1. alpha-PbSnF$_4$ [#129]: r²SCAN+rVV10 ω$_{max}$(Γ) without LO-TO splitting 438 cm-1, phonon frequency ω of the strongest Raman-active mode with 120 < ω < 400 cm⁻¹ 147 cm-1, Raman scattering efficiency of the strongest peak in the 120–400 cm⁻¹ range 99.5 10⁻⁹ per cm and steradian, combined scattering efficiency of all Raman peaks from 120 to 400 cm⁻¹ (longitudinal optical phonons omitted) 151.6 10⁻⁹ per cm and steradian, fraction of the full spectrum's integrated Raman intensity due to the strongest line from 120 to 400 cm⁻¹ 26 %
2. Cs$_2$SnI$_6$ [#225]: DFT-r2SCAN atomic volume 46.1 Å³/atom [measured: volume = 43.67 Å³/atom (293 K, diffraction)]
3. YNi2B2C [I4/mmm]: r²SCAN, for the best-conducting or the mean polarisation first plasmon energy E$_p$ (best-conducting or mean polarisation) 15.92 eV
4. Li$_2$MgTiO$_4$ [#82]: DFT-r2SCAN crystal density 2.75 g/cm^3, energy above the lowest-energy combination of other phases 74 meV/atom
5. NaICl$_4$ [#140]: r²SCAN+rVV10 (remark: without LO-TO splitting) highest phonon wavenumber at q = 0 (without LO–TO splitting) 281 cm-1
6. ordered K$_2$Se$_{0.5}$S$_{0.5}$ [#141]: r²SCAN with independent particles and HSE06's gap ε$_∞$ (IPA) 3.15, Abbe coefficient 12.2, polarization-dependent absorption edge shift 0.00 eV, theoretical maximum solar cell efficiency for a film 500 nm thick 2.3 %, linear absorption coefficient at a wavelength of 589 nm 0.00 per μm
7. SrPtSi [#109]: DFT-r2SCAN magnetic moment 0.00 μB/atom
8. CuAl2SbTe2 [I-4m2]: DFT-HSE06 theoretical energy band gap 1.46 eV
9. CoSe$_2$Cl$_2$ [#10], wavelength: 2000, thickness: 10: r²SCAN+rVV10 lowest plasma energy E$_p$ over electric-field directions 0.13 eV, R at 2000 nm 52 %, localised surface plasmon Q factor (−ε$_1$/ε$_2$) for 2000 nm light 1.39, color coordinate L* 63, a* (CIE 1976 L*a*b*) 1, b* component in CIE L*a*b* color space 5
10. PbSb2O6-type CaSb$_2$O$_6$: DFT-r2SCAN ε$_{elec}$ from r2SCAN 3.36
11. CsCaAuHg$_3$ [#191]: DFT-r2SCAN magnetic moment 0.00 μB/atom
12. RbTl$_2$F$_3$ [#139]: r²SCAN+rVV10 formation energy from the elements -2.19 eV per atom